- cubic inverse perovskite Ca3SiO: DFT-LDA cell volume per atom 19.5 Å³ per atom; vs experiment: Ca3SiO (Pnma): volume = 20.98 Å³/atom (diffraction)
- Hf3NbO8 (space group Pm-3m, #221), -3% (001) biaxial strain: r²SCAN cell volume per atom 10.1 Å³ per atom
- FeLiOS (space group P4/nmm, #129): r²SCAN (remark: not the ground state) total magnetic moment per atom 1.25 μB per atom
- ordered W0.5Mo0.5Se2, sheet, biaxial in-plane strain ε = -0.5%: HSE theoretical lowest direct bandgap 2.116 eV